Computed values

When V2Ru4ZnSi (#129) (ε_biax = +3% in the (100) plane) is calculated with r2SCAN meta-GGA, the V/N is 13.5 A^3/atom.
When hcp Ar (#194) (at p = 2 GPa) is calculated with PET-MAD-S 1.6+D3(BJ) (machine-learned potential), the V/N is 28.8 A^3/atom.
We ran r2SCAN meta-GGA on Pd6Ga (R-3) and found that its V/N is 14.9 A^3/atom.
When RhCoAl2 (#225) is calculated with SCAN+rVV10, the V/N is 12.1 A^3/atom.
We ran r2SCAN meta-GGA on alpha-MnSO4 (ε_biax = -2.4% in the (001) plane) and found that its V/N is 11.8 A^3/atom. Measurements on unstrained MnSO4 (Cmcm) find a volume of 12.09 Å³/atom (diffraction).
When Nb2V3Ru3 (#65) is calculated with DFT (PBEsol), the V/N is 14.2 A^3/atom.
When Ga2AsBi (#122) (at p = 1.5 GPa) is calculated with r2SCAN meta-GGA, the V/N is 26.3 A^3/atom.
When IrPt2Al4 (C2/m) is calculated with PET-OMAD-S (machine-learned potential), the V/N is 15.4 A^3/atom.
When Mg2BiI (#123) is calculated with r2SCAN meta-GGA, the V/N is 28.6 A^3/atom.
We ran DFT (PBEsol) on Li4Sn2S5O (Cm) and found that its V/N is 19.5 A^3/atom.
When In2Ti2O7 (#12) (ε_biax = -1% in the (001) plane) is calculated with vdW-DF, the V/N is 14.5 A^3/atom.
When Li3TaNb2Co3Al3 (#44) (Imm2 site ordering, fraction of unlike pairs = 100%) is calculated with SevenNet-0 (machine-learned potential), the V/N is 13.5 A^3/atom.
When Li3BiSe4 (I-42m) is calculated with DFT (PBEsol), the V/N is 25.6 A^3/atom.
When TiAlO3 (Pnma) is calculated with DFT (PBEsol), the V/N is 9.0 A^3/atom.
We ran MACE-MPA-0+D3(BJ) (machine-learned potential) on Ga6NP3As2 (Pm) and found that its V/N is 19.3 A^3/atom.
We ran rev-vdW-DF2 on SnPt4S7Se3 (P3m1) and found that its V/N is 19.8 A^3/atom.